Relaxed structures from a DFT study of Co on Sn's site in SnO2 (P42/mnm)

They can include metastable forms and reference structures, such as a clean host or a free molecule. Learned potentials proposed many of the starting structures, and made any amorphous part.

A periodic cell (CoO48Sn23, charge -1), relaxed in HSE06:
72
Lattice="9.5187 0 0 0 9.5187 0 0 0 9.6027" pbc="T T T"
O 8.631 0.887 1.514
O 0.89 8.633 1.514
O 3.832 0.911 1.6
Sn 2.332 2.331 1.576
Sn 7.182 2.338 1.583
O 0.913 3.832 1.601
O 5.694 3.827 1.594
O 3.827 5.692 1.593
O 8.607 5.686 1.6
Sn 2.339 7.181 1.583
Sn 7.189 7.188 1.576
O 5.689 8.608 1.601
Sn 0.001 0 3.147
Sn 4.76 0 3.197
O 6.234 1.445 3.194
O 1.458 1.459 3.214
O 3.296 3.294 3.18
O 8.076 3.285 3.195
Sn 0.001 4.76 3.196
Sn 4.76 4.759 3.184
O 1.445 6.234 3.195
O 6.224 6.224 3.18
O 3.287 8.074 3.195
O 8.062 8.06 3.213
O 3.854 0.932 4.799
O 8.604 0.914 4.8
Sn 2.393 2.392 4.8
Sn 7.152 2.368 4.8
O 5.685 3.836 4.8
O 0.934 3.854 4.8
O 3.836 5.683 4.8
O 8.587 5.665 4.8
Sn 7.128 7.127 4.799
Sn 2.369 7.151 4.8
O 0.916 8.605 4.8
O 5.667 8.587 4.8
Sn 4.76 0 6.403
O 6.234 1.445 6.405
O 1.459 1.458 6.386
O 3.296 3.294 6.42
O 8.075 3.285 6.405
Sn 0.001 4.759 6.404
Sn 4.76 4.759 6.416
O 1.445 6.234 6.405
O 6.225 6.225 6.42
O 3.287 8.074 6.405
O 8.062 8.059 6.386
Sn 0.001 0.001 6.452
O 3.832 0.911 7.999
Sn 2.332 2.331 8.024
Sn 7.182 2.338 8.017
O 0.913 3.832 7.999
O 5.694 3.827 8.006
O 3.827 5.692 8.006
O 8.607 5.687 7.999
Sn 2.339 7.181 8.017
Sn 7.189 7.188 8.025
O 5.689 8.608 7.999
O 8.631 0.887 8.085
O 0.89 8.632 8.085
Co 0.001 0.001 9.601
Sn 4.76 0 9.601
O 1.396 1.397 9.601
O 6.191 1.473 9.601
O 3.28 3.278 9.601
O 8.048 3.328 9.601
Sn 0.001 4.759 9.601
Sn 4.76 4.759 9.601
O 1.473 6.191 9.601
O 6.24 6.24 9.601
O 3.33 8.045 9.601
O 8.124 8.121 9.601

A periodic cell (CoO48Sn23, charge -1, net moment 2 μB), relaxed in HSE06:
72
Lattice="9.5187 0 0 0 9.5187 0 0 0 9.6027" pbc="T T T"
O 6.197 1.47 0.004
O 8.05 3.322 0.004
O 0.876 8.645 1.504
O 3.84 0.918 1.6
O 8.606 0.913 1.561
Sn 2.35 2.35 1.577
Sn 7.169 2.351 1.6
O 0.917 3.839 1.603
O 5.692 3.829 1.601
O 3.825 5.694 1.598
O 8.601 5.679 1.601
Sn 2.341 7.179 1.574
Sn 7.17 7.17 1.577
O 5.681 8.603 1.603
Sn 4.758 0.003 3.197
Sn 9.507 0.012 3.155
O 1.463 1.459 3.208
O 6.223 1.452 3.21
O 3.298 3.297 3.187
O 8.068 3.296 3.21
Sn 4.76 4.76 3.186
Sn 9.517 4.761 3.197
O 1.438 6.243 3.185
O 6.223 6.222 3.187
O 3.278 8.08 3.185
O 8.062 8.056 3.208
O 3.852 0.931 4.803
O 8.604 0.915 4.812
Sn 2.388 2.387 4.8
Sn 7.151 2.369 4.809
O 5.684 3.836 4.805
O 0.933 3.852 4.797
O 3.836 5.683 4.795
O 8.588 5.667 4.803
Sn 2.37 7.15 4.791
Sn 7.133 7.132 4.8
O 0.916 8.604 4.788
O 5.668 8.588 4.797
O 6.243 1.438 6.415
O 1.459 1.463 6.391
O 3.298 3.297 6.413
O 8.082 3.276 6.415
Sn 0.003 4.758 6.403
Sn 4.761 4.759 6.414
O 1.452 6.223 6.39
O 6.222 6.222 6.413
O 3.298 8.067 6.39
O 8.058 8.06 6.391
Sn 0.013 9.507 6.444
Sn 4.762 9.516 6.403
O 3.839 0.915 7.997
Sn 2.351 2.35 8.023
Sn 7.18 2.34 8.025
O 0.92 3.84 7.999
O 5.696 3.824 8.002
O 3.829 5.69 7.999
O 8.603 5.68 7.997
Sn 2.352 7.168 8
Sn 7.17 7.169 8.022
O 0.915 8.606 8.039
O 5.681 8.601 7.999
O 8.645 0.874 8.096
Co 0.001 0 9.601
Sn 4.76 0 9.601
O 1.441 1.441 9.601
O 3.302 3.3 9.601
Sn 0.001 4.759 9.601
Sn 4.76 4.759 9.601
O 1.47 6.197 9.595
O 6.219 6.218 9.601
O 3.324 8.049 9.595
O 8.08 8.078 9.601

A periodic cell (CoO48Sn23, charge -1, net moment 4 μB), relaxed in HSE06 with forces of up to 0.21 eV/Å left:
72
Lattice="9.5187 0 0 0 9.5187 0 0 0 9.6027" pbc="T T T"
O 6.196 1.469 0
O 8.051 3.323 0
O 3.833 0.914 1.6
O 8.606 0.914 1.581
Sn 2.352 2.351 1.58
Sn 7.17 2.35 1.594
O 0.916 3.834 1.601
O 5.691 3.829 1.597
O 3.83 5.69 1.598
O 8.605 5.686 1.6
Sn 2.35 7.17 1.587
Sn 7.168 7.168 1.58
O 0.913 8.607 1.58
O 5.686 8.604 1.601
Sn -0.001 0.002 3.163
Sn 4.759 0.001 3.198
O 1.466 1.461 3.208
O 6.211 1.458 3.202
O 3.298 3.296 3.185
O 8.062 3.308 3.202
Sn 0 4.76 3.198
Sn 4.761 4.758 3.187
O 1.459 6.218 3.202
O 6.223 6.222 3.186
O 3.302 8.06 3.202
O 8.059 8.054 3.208
O 3.845 0.926 4.801
O 8.603 0.917 4.802
Sn 2.387 2.386 4.8
Sn 7.148 2.372 4.795
O 0.927 3.844 4.799
O 5.681 3.839 4.803
O 3.84 5.68 4.797
O 8.593 5.675 4.801
Sn 2.373 7.147 4.805
Sn 7.134 7.133 4.8
O 0.918 8.602 4.798
O 5.676 8.593 4.798
Sn 4.761 -0.001 6.402
O 1.462 1.465 6.392
O 6.219 1.458 6.397
O 3.297 3.297 6.414
O 8.062 3.3 6.397
Sn 0.002 4.758 6.402
Sn 4.759 4.76 6.413
O 1.459 6.211 6.398
O 6.222 6.222 6.414
O 3.309 8.06 6.398
O 8.055 8.058 6.392
Sn 0.003 9.517 6.436
O 3.834 0.915 7.998
O 8.608 0.912 8.02
Sn 7.171 2.349 8.012
Sn 2.352 2.351 8.02
O 0.916 3.833 8
O 5.691 3.829 8.001
O 3.829 5.69 8.003
O 8.604 5.685 7.998
Sn 2.351 7.169 8.006
Sn 7.169 7.168 8.02
O 0.915 8.605 8.018
O 5.688 8.604 8
Co 0.001 0 9.601
Sn 4.76 0 9.601
O 1.426 1.425 9.601
O 3.297 3.296 9.601
Sn 0.001 4.759 9.601
Sn 4.76 4.759 9.601
O 1.469 6.196 9.599
O 6.224 6.223 9.601
O 3.324 8.05 9.599
O 8.094 8.093 9.601

A periodic cell (CoO48Sn23, net moment 3 μB), relaxed in HSE06 with forces of up to 0.12 eV/Å left:
72
Lattice="9.5187 0 0 0 9.5187 0 0 0 9.6027" pbc="T T T"
O 8.649 0.871 1.471
O 0.869 8.651 1.466
O 3.842 0.921 1.6
Sn 2.365 2.364 1.581
Sn 7.155 2.365 1.582
O 0.922 3.841 1.6
O 5.689 3.831 1.603
O 3.833 5.687 1.603
O 8.598 5.678 1.6
Sn 2.366 7.154 1.579
Sn 7.156 7.155 1.58
O 5.679 8.598 1.6
Sn 0 0.002 3.168
Sn 4.76 0 3.195
O 6.259 1.427 3.187
O 1.452 1.452 3.197
O 3.297 3.295 3.191
O 8.092 3.26 3.188
Sn 0.001 4.759 3.195
Sn 4.76 4.759 3.196
O 6.224 6.223 3.191
O 1.427 6.259 3.185
O 3.261 8.092 3.185
O 8.068 8.067 3.197
O 3.856 0.935 4.8
O 8.605 0.914 4.801
Sn 2.385 2.384 4.8
Sn 7.15 2.369 4.801
O 5.69 3.83 4.801
O 0.936 3.856 4.8
O 3.831 5.689 4.799
O 8.585 5.663 4.8
Sn 2.37 7.149 4.799
Sn 7.136 7.135 4.8
O 0.915 8.605 4.798
O 5.664 8.584 4.8
Sn 4.76 0 6.405
O 6.26 1.426 6.415
O 1.453 1.452 6.402
O 3.296 3.296 6.409
O 8.093 3.26 6.415
Sn 0.001 4.759 6.405
Sn 4.76 4.76 6.404
O 6.224 6.224 6.409
O 1.428 6.258 6.412
O 3.261 8.091 6.412
O 8.068 8.066 6.402
Sn 0.002 9.517 6.431
O 3.841 0.921 7.999
Sn 2.365 2.364 8.019
Sn 7.155 2.365 8.02
O 0.923 3.841 8
O 5.688 3.832 7.997
O 3.832 5.688 7.996
O 8.598 5.678 7.999
Sn 2.365 7.154 8.018
Sn 7.156 7.155 8.02
O 5.679 8.597 8
O 8.652 0.868 8.134
O 0.872 8.648 8.129
Co 0.001 0 9.601
Sn 4.76 0 9.601
O 1.442 1.441 9.601
O 6.206 1.465 9.601
O 3.304 3.302 9.601
O 8.055 3.314 9.601
Sn 0.001 4.759 9.601
Sn 4.76 4.759 9.601
O 1.466 6.205 9.601
O 6.217 6.216 9.601
O 3.315 8.054 9.601
O 8.079 8.078 9.601

A periodic cell (CoO48Sn23, net moment 1 μB), relaxed in HSE06 with forces of up to 0.24 eV/Å left:
72
Lattice="9.5187 0 0 0 9.5187 0 0 0 9.6027" pbc="T T T"
O 8.649 0.871 1.481
O 0.871 8.648 1.48
O 3.824 0.911 1.596
Sn 2.337 2.337 1.588
Sn 7.168 2.351 1.578
O 0.912 3.824 1.596
O 5.689 3.831 1.59
O 3.832 5.688 1.59
O 8.609 5.695 1.596
Sn 2.352 7.168 1.578
Sn 7.183 7.183 1.587
O 5.696 8.608 1.597
Sn 0.001 0 3.157
Sn 4.76 0 3.196
O 6.249 1.435 3.186
O 1.455 1.454 3.209
O 3.294 3.292 3.179
O 8.085 3.271 3.186
Sn 0.001 4.759 3.196
Sn 4.76 4.759 3.188
O 1.435 6.249 3.185
O 6.227 6.226 3.179
O 3.271 8.085 3.185
O 8.066 8.065 3.209
O 3.855 0.934 4.8
O 8.604 0.915 4.8
Sn 2.393 2.392 4.8
Sn 7.151 2.369 4.8
O 5.686 3.834 4.8
O 0.935 3.854 4.8
O 3.835 5.685 4.8
O 8.585 5.664 4.8
Sn 7.128 7.127 4.8
Sn 2.369 7.15 4.8
O 0.916 8.604 4.8
O 5.665 8.584 4.8
Sn 0.001 0 6.442
Sn 4.76 0 6.404
O 6.25 1.434 6.414
O 1.455 1.454 6.39
O 3.294 3.292 6.421
O 8.086 3.27 6.414
Sn 0.001 4.759 6.404
Sn 4.76 4.76 6.412
O 1.435 6.248 6.414
O 6.227 6.226 6.421
O 3.272 8.084 6.414
O 8.066 8.065 6.39
O 3.825 0.911 8.003
Sn 2.337 2.336 8.012
Sn 7.169 2.351 8.022
O 0.912 3.823 8.004
O 5.689 3.831 8.01
O 3.832 5.688 8.009
O 8.609 5.695 8.003
Sn 2.352 7.168 8.021
Sn 7.183 7.182 8.012
O 5.696 8.608 8.003
O 8.649 0.87 8.12
O 0.872 8.648 8.119
Co 0.001 0 9.601
Sn 4.76 0 9.601
O 1.347 1.347 9.601
O 6.197 1.468 9.601
O 3.261 3.26 9.601
O 8.051 3.323 9.601
Sn 0.001 4.759 9.601
Sn 4.76 4.759 9.601
O 1.469 6.196 9.601
O 6.26 6.259 9.601
O 3.324 8.05 9.601
O 8.173 8.172 9.601

A periodic cell (CoO48Sn23, charge +3), relaxed in DD-RSH-CAM with forces of up to 0.39 eV/Å left:
72
Lattice="9.5187 0 0 0 9.5187 0 0 0 9.6027" pbc="T T T"
O 6.248 1.457 0.038
O 3.208 3.204 0.01
O 1.448 6.261 0.043
O 3.31 8.051 0.001
O 0.743 0.848 0.955
O 0.933 9.024 1.303
O 8.931 0.947 1.433
O 3.789 0.938 1.584
Sn 7.054 2.531 1.578
O 0.942 3.789 1.587
O 5.608 3.867 1.586
O 3.866 5.595 1.589
O 8.594 5.656 1.582
Sn 2.539 7.042 1.578
Sn 7.129 7.123 1.555
O 5.67 8.597 1.581
Sn 2.505 2.502 1.757
O 6.297 1.437 3.134
O 1.435 6.301 3.135
O 8.128 8.112 3.111
Sn 4.774 0.002 3.186
O 1.474 1.461 3.236
O 8.083 3.273 3.163
Sn 0.005 4.772 3.188
Sn 4.815 4.808 3.235
O 6.258 6.256 3.173
O 3.262 8.088 3.156
Sn 0.011 0.018 3.35
O 3.356 3.348 3.299
O 3.853 0.925 4.782
O 8.607 0.942 4.845
Sn 2.373 2.369 4.821
Sn 7.139 2.387 4.799
O 0.932 3.851 4.782
O 5.729 3.871 4.79
O 3.868 5.728 4.784
O 8.604 5.686 4.771
Sn 2.385 7.139 4.801
Sn 7.173 7.17 4.768
O 0.942 8.612 4.843
O 5.69 8.601 4.768
O 3.356 3.353 6.315
O 1.48 1.485 6.444
O 6.206 1.462 6.391
O 8.08 3.266 6.411
Sn 4.795 4.803 6.383
Sn 9.515 4.753 6.383
O 1.457 6.218 6.399
O 6.225 6.227 6.357
O 3.268 8.077 6.412
O 8.065 8.054 6.368
Sn 4.757 9.507 6.383
Sn 9.516 0.004 6.451
Sn 2.513 2.509 7.869
Sn 7.113 7.109 7.936
O 8.554 0.815 8.041
O 3.792 0.938 8.023
Sn 7.147 2.341 7.996
O 0.945 3.794 8.025
O 5.647 3.801 7.994
O 3.796 5.644 7.999
O 8.609 5.65 7.982
Sn 2.343 7.157 8.003
O 5.661 8.61 7.984
O 0.838 8.599 8.055
Co 9.235 9.244 9.35
O 8.015 7.975 9.513
Sn 4.771 0.003 9.589
O 8.067 3.291 9.598
Sn 0.005 4.77 9.59
Sn 4.774 4.772 9.553
O 6.208 6.209 9.568

A periodic cell (CoO48Sn23, charge +3, net moment 4 μB), relaxed in DD-RSH-CAM with forces of up to 0.24 eV/Å left:
72
Lattice="9.5187 0 0 0 9.5187 0 0 0 9.6027" pbc="T T T"
O 6.27 1.45 0.019
O 3.198 3.195 0.005
O 1.451 6.272 0.026
O 0.632 0.785 0.962
O 8.872 0.971 1.544
O 0.906 8.999 1.46
O 3.794 0.939 1.579
Sn 7.076 2.518 1.57
O 0.939 3.796 1.583
O 5.612 3.848 1.583
O 3.863 5.592 1.583
O 8.593 5.667 1.583
Sn 2.538 7.049 1.571
Sn 7.097 7.095 1.596
O 5.666 8.59 1.585
Sn 2.486 2.487 1.75
O 6.309 1.433 3.13
O 1.435 6.308 3.126
O 8.102 8.094 3.142
Sn 4.78 0.006 3.187
O 1.479 1.475 3.235
O 8.072 3.296 3.165
Sn 0.002 4.781 3.189
Sn 4.809 4.791 3.23
O 6.242 6.237 3.203
O 3.281 8.08 3.154
Sn 0.006 0.004 3.348
O 3.352 3.347 3.28
O 3.863 0.932 4.778
O 8.61 0.946 4.839
Sn 2.383 2.381 4.81
Sn 7.141 2.395 4.793
O 0.935 3.862 4.778
O 5.715 3.856 4.786
O 3.861 5.713 4.777
O 8.615 5.705 4.778
Sn 2.398 7.137 4.79
Sn 7.181 7.179 4.786
O 0.949 8.606 4.835
O 5.702 8.609 4.773
O 3.357 3.357 6.312
Sn 0.02 0.016 6.421
O 1.494 1.492 6.425
O 6.221 1.464 6.391
O 8.07 3.301 6.394
Sn 0.002 4.767 6.383
Sn 4.795 4.796 6.372
O 1.473 6.214 6.39
O 6.222 6.221 6.356
O 3.307 8.064 6.391
O 8.062 8.064 6.411
Sn 4.769 9.516 6.38
Sn 2.51 2.507 7.857
O 3.8 0.94 8.017
O 8.615 0.91 7.995
Sn 7.156 2.373 7.983
O 0.945 3.8 8.019
O 5.644 3.805 7.991
O 3.81 5.639 7.998
O 8.611 5.67 7.99
Sn 7.079 7.077 7.952
Sn 2.379 7.151 7.982
O 0.919 8.607 7.992
O 5.666 8.605 7.991
Co 9.189 9.178 9.252
Sn 4.777 0.011 9.591
O 8.07 3.305 9.593
Sn 4.766 4.747 9.558
Sn 0.009 4.777 9.589
O 6.196 6.191 9.585
O 7.97 7.972 9.574
O 3.308 8.062 9.6

A periodic cell (CoO48Sn23, charge +2, net moment 7 μB), relaxed in DD-RSH-CAM with forces of up to 0.20 eV/Å left:
72
Lattice="9.5187 0 0 0 9.5187 0 0 0 9.6027" pbc="T T T"
O 1.418 1.434 0.006
O 1.46 6.22 0.025
O 3.3 8.059 0.025
O 8.086 8.101 0.006
O 8.651 0.868 1.517
O 0.924 8.595 1.518
O 3.805 0.911 1.585
Sn 7.16 2.359 1.585
O 0.929 3.819 1.585
O 5.694 3.825 1.601
O 3.9 5.619 1.595
O 8.608 5.715 1.585
Sn 2.489 7.031 1.6
O 5.701 8.591 1.585
Sn 2.456 2.455 1.662
Sn 7.065 7.064 1.662
Sn 4.766 0.002 3.201
Sn 9.441 0.079 3.247
O 1.459 1.445 3.161
O 6.243 1.441 3.186
O 3.317 3.302 3.244
O 8.078 3.276 3.186
Sn 4.788 4.732 3.228
Sn 9.518 4.754 3.201
O 1.456 6.231 3.174
O 6.217 6.203 3.244
O 3.288 8.064 3.174
O 8.075 8.06 3.161
O 3.829 0.909 4.791
O 8.581 0.939 4.845
Sn 2.357 2.351 4.799
Sn 7.126 2.393 4.809
O 0.924 3.835 4.795
O 5.681 3.838 4.811
O 3.827 5.692 4.787
O 8.61 5.69 4.791
Sn 2.362 7.158 4.802
Sn 7.168 7.162 4.799
O 0.891 8.628 4.799
O 5.684 8.596 4.795
Sn 4.758 0.002 6.396
O 1.472 1.465 6.419
O 6.203 1.463 6.405
O 3.312 3.317 6.353
O 8.057 3.316 6.405
Sn 4.739 4.78 6.389
Sn 9.517 4.762 6.396
O 1.442 6.241 6.415
O 6.203 6.208 6.353
O 8.055 8.048 6.419
O 3.278 8.078 6.415
Sn 9.514 0.006 6.459
Sn 2.447 2.448 7.927
Sn 7.072 7.073 7.927
O 3.805 0.912 8.019
O 8.595 0.924 8.025
Sn 7.152 2.367 7.996
O 0.926 3.823 8.013
O 5.68 3.84 7.985
O 3.838 5.681 8.017
O 8.607 5.714 8.019
Sn 2.354 7.165 8.018
O 5.697 8.594 8.013
O 0.875 8.644 8.115
Sn 4.764 0.005 9.599
Co 9.465 0.054 9.552
O 6.216 1.455 9.601
O 3.289 3.273 9.596
O 8.065 3.303 9.601
Sn 4.797 4.723 9.582
Sn 9.515 4.755 9.599
O 6.247 6.231 9.596

A periodic cell (CoO48Sn23, charge +1, net moment 2 μB), relaxed in DD-RSH-CAM with forces of up to 0.27 eV/Å left:
72
Lattice="9.5187 0 0 0 9.5187 0 0 0 9.6027" pbc="T T T"
O 1.395 1.361 0.02
O 1.47 6.21 0.022
O 3.29 8.064 0.025
O 8.068 8.06 0.005
O 3.802 0.913 1.587
O 8.625 0.892 1.55
Sn 7.165 2.353 1.591
O 0.927 3.808 1.583
O 5.691 3.817 1.599
O 3.891 5.617 1.596
O 8.615 5.687 1.601
Sn 2.481 7.036 1.599
Sn 7.136 7.139 1.6
O 0.928 8.557 1.594
O 5.674 8.6 1.6
Sn 2.443 2.439 1.655
Sn 4.762 -0.001 3.202
Sn 9.441 0.094 3.236
O 1.468 1.456 3.175
O 6.227 1.452 3.201
O 3.327 3.312 3.232
O 8.072 3.28 3.2
Sn 4.815 4.752 3.219
Sn 9.514 4.751 3.2
O 1.467 6.214 3.178
O 6.244 6.23 3.2
O 3.292 8.057 3.177
O 8.085 8.074 3.178
O 3.834 0.915 4.795
O 8.587 0.951 4.846
Sn 2.38 2.373 4.8
Sn 7.122 2.394 4.813
O 0.926 3.837 4.795
O 5.694 3.86 4.816
O 3.849 5.706 4.785
O 8.608 5.684 4.793
Sn 2.362 7.157 4.796
Sn 7.16 7.154 4.801
O 0.904 8.634 4.783
O 5.681 8.596 4.796
Sn 0.017 0.002 6.439
O 1.477 1.478 6.405
O 6.197 1.466 6.406
O 3.32 3.327 6.366
O 8.058 3.31 6.405
Sn 0.001 4.758 6.397
Sn 4.757 4.807 6.401
O 1.454 6.227 6.402
O 6.229 6.233 6.398
O 3.279 8.072 6.404
O 8.063 8.065 6.402
Sn 4.755 9.513 6.399
Sn 2.433 2.434 7.938
O 3.799 0.913 8.019
O 8.596 0.927 8.014
Sn 7.148 2.372 7.999
O 0.924 3.811 8.017
O 5.675 3.834 7.985
O 3.827 5.685 8.019
O 8.616 5.685 8.001
Sn 7.145 7.14 7.991
Sn 2.34 7.175 8.012
O 0.885 8.629 8.047
O 5.675 8.602 8.003
Co 9.292 9.451 9.502
O 6.209 1.463 9.599
O 3.283 3.268 9.597
O 8.06 3.306 9.6
Sn 4.803 4.738 9.581
Sn 9.511 4.765 9.6
O 6.237 6.221 9.598
Sn 4.77 9.517 9.601

A periodic cell (CoO48Sn23, charge -2, net moment 3 μB), relaxed in DD-RSH-CAM with forces of up to 0.24 eV/Å left:
72
Lattice="9.5187 0 0 0 9.5187 0 0 0 9.6027" pbc="T T T"
O 3.848 0.917 1.605
Sn 7.172 2.347 1.603
Sn 2.36 2.359 1.575
O 0.919 3.848 1.605
O 5.689 3.83 1.605
O 3.831 5.688 1.606
O 8.602 5.672 1.605
Sn 2.349 7.17 1.602
Sn 7.16 7.16 1.575
O 5.672 8.601 1.605
O 8.576 0.944 1.67
O 0.946 8.574 1.673
Sn 0 0.001 3.16
Sn 4.76 0 3.199
O 1.477 1.477 3.211
O 6.191 1.476 3.215
O 3.3 3.299 3.19
O 8.044 3.328 3.215
Sn 0.001 4.76 3.199
Sn 4.761 4.759 3.192
O 1.479 6.191 3.216
O 6.22 6.22 3.19
O 3.329 8.041 3.216
O 8.043 8.043 3.211
O 3.84 0.917 4.799
O 8.605 0.915 4.8
Sn 2.386 2.385 4.8
Sn 7.15 2.37 4.798
O 0.918 3.839 4.8
O 5.678 3.842 4.8
O 3.843 5.677 4.799
O 8.602 5.68 4.799
Sn 2.371 7.149 4.802
Sn 7.135 7.134 4.8
O 0.916 8.604 4.799
O 5.681 8.602 4.8
Sn 0.002 -0.001 6.439
Sn 4.761 0 6.4
O 1.477 1.476 6.388
O 6.192 1.478 6.383
O 3.3 3.299 6.41
O 8.042 3.327 6.383
Sn 0.001 4.76 6.4
Sn 4.76 4.76 6.408
O 1.477 6.191 6.385
O 6.221 6.22 6.41
O 3.329 8.043 6.385
O 8.044 8.042 6.388
O 8.575 0.945 7.926
O 0.945 8.575 7.929
O 3.848 0.917 7.994
Sn 7.171 2.348 7.998
Sn 2.36 2.359 8.025
O 0.918 3.847 7.995
O 5.689 3.831 7.994
O 3.831 5.688 7.995
O 8.602 5.671 7.995
Sn 2.348 7.171 7.997
Sn 7.161 7.16 8.025
O 5.673 8.602 7.995
Co 0.001 0 9.601
Sn 4.76 0 9.601
O 1.496 1.496 9.601
O 6.201 1.471 9.602
O 3.323 3.322 9.601
O 8.049 3.319 9.602
Sn 0.001 4.76 9.601
Sn 4.761 4.759 9.601
O 1.472 6.2 9.601
O 6.197 6.197 9.601
O 3.32 8.048 9.601
O 8.024 8.023 9.601

A periodic cell (CoO48Sn23, charge +3, net moment 2 μB), relaxed in DD-RSH-CAM with forces of up to 0.17 eV/Å left:
72
Lattice="9.5187 0 0 0 9.5187 0 0 0 9.6027" pbc="T T T"
O 3.267 3.28 0.021
Sn 4.721 4.791 0.019
O 1.468 6.21 0.005
O 6.226 6.243 0.017
O 3.31 8.066 0.007
Co 0.042 9.424 0.058
O 8.652 0.869 1.486
O 3.819 0.95 1.602
Sn 7.171 2.346 1.581
Sn 2.37 2.365 1.6
O 0.939 3.801 1.596
O 5.677 3.84 1.602
O 3.846 5.663 1.64
O 8.605 5.702 1.583
Sn 2.372 7.149 1.609
O 0.939 8.606 1.583
O 5.721 8.619 1.579
Sn 7.108 7.107 1.651
Sn 9.517 9.507 3.147
O 6.238 1.444 3.186
O 1.47 1.479 3.184
O 3.334 3.329 3.243
O 8.08 3.281 3.183
Sn 4.9 4.843 3.208
Sn 9.51 4.766 3.205
O 1.469 6.195 3.197
O 6.264 6.264 3.242
O 3.327 8.053 3.197
O 8.063 8.066 3.183
Sn 4.771 9.51 3.205
O 8.647 0.891 4.809
O 3.82 0.954 4.785
Sn 7.165 2.356 4.797
O 0.937 3.819 4.792
O 5.683 3.823 4.784
O 3.836 5.664 4.757
O 8.607 5.688 4.808
Sn 2.394 7.129 4.791
Sn 7.186 7.193 4.811
O 0.946 8.596 4.763
O 5.693 8.623 4.813
Sn 2.256 2.267 4.877
O 3.284 3.298 6.33
O 6.192 6.209 6.332
Sn 4.754 0.009 6.4
O 6.223 1.468 6.419
O 8.066 3.295 6.418
Sn 0.007 4.767 6.4
Sn 4.718 4.774 6.359
O 1.45 6.239 6.408
O 3.282 8.083 6.408
Sn 0.057 9.411 6.378
O 1.411 1.432 6.5
O 8.049 8.064 6.452
Sn 2.473 2.475 7.942
Sn 7.035 7.038 7.935
O 3.817 0.934 8.018
Sn 7.033 2.497 7.997
O 0.921 3.81 8.016
O 5.606 3.898 7.998
O 3.822 5.681 7.995
O 8.586 5.7 8.014
Sn 2.366 7.16 8.014
O 5.714 8.606 8.011
O 8.563 0.916 8.062
O 0.86 8.627 8.095
O 1.412 1.416 9.549
Sn 4.762 0 9.6
O 6.215 1.47 9.576
O 8.069 3.298 9.579
Sn 0.008 4.768 9.6
O 8.098 8.078 9.579

A periodic cell (CoO48Sn23, charge -1), relaxed in DD-RSH-CAM:
72
Lattice="9.5187 0 0 0 9.5187 0 0 0 9.6027" pbc="T T T"
O 8.631 0.888 1.518
O 0.891 8.632 1.518
O 3.834 0.908 1.6
Sn 2.335 2.335 1.576
Sn 7.181 2.339 1.584
O 0.91 3.834 1.601
O 5.69 3.83 1.594
O 3.83 5.688 1.594
O 8.61 5.685 1.6
Sn 2.34 7.18 1.585
Sn 7.185 7.184 1.576
O 5.687 8.611 1.6
Sn 0.001 0 3.147
Sn 4.76 0 3.197
O 6.234 1.448 3.195
O 1.46 1.461 3.209
O 3.293 3.291 3.185
O 8.072 3.284 3.196
Sn 0.001 4.76 3.196
Sn 4.76 4.759 3.184
O 1.448 6.234 3.196
O 6.227 6.227 3.184
O 3.286 8.07 3.196
O 8.06 8.059 3.209
O 3.854 0.928 4.799
O 8.606 0.913 4.8
Sn 2.389 2.389 4.8
Sn 7.152 2.368 4.8
O 5.682 3.838 4.8
O 0.929 3.854 4.8
O 3.838 5.681 4.8
O 8.591 5.665 4.8
Sn 7.132 7.13 4.799
Sn 2.369 7.151 4.8
O 0.915 8.606 4.8
O 5.667 8.591 4.8
Sn 4.76 0 6.403
O 6.234 1.448 6.404
O 1.461 1.46 6.39
O 3.293 3.292 6.415
O 8.072 3.284 6.404
Sn 0.001 4.759 6.404
Sn 4.76 4.759 6.416
O 1.448 6.234 6.404
O 6.228 6.228 6.415
O 3.287 8.07 6.404
O 8.06 8.058 6.391
Sn 0.001 0.001 6.452
O 3.834 0.908 7.999
Sn 2.335 2.334 8.024
Sn 7.181 2.339 8.016
O 0.91 3.834 8
O 5.69 3.83 8.005
O 3.831 5.688 8.005
O 8.611 5.685 7.999
Sn 2.34 7.18 8.015
Sn 7.185 7.184 8.025
O 5.687 8.611 7.999
O 8.63 0.888 8.08
O 0.891 8.631 8.081
Co 0.001 0.001 9.601
Sn 4.76 0 9.601
O 1.403 1.404 9.602
O 6.197 1.472 9.601
O 3.279 3.277 9.601
O 8.049 3.321 9.601
Sn 0.001 4.759 9.601
Sn 4.76 4.759 9.601
O 1.472 6.198 9.601
O 6.241 6.241 9.601
O 3.324 8.046 9.601
O 8.117 8.114 9.601
